T2-MgAl2C2 / OFR2 / mean atomic volume 11.4 Å^3/atom; vs measured: volume = 11.49 Å³/atom (298 K, diffraction)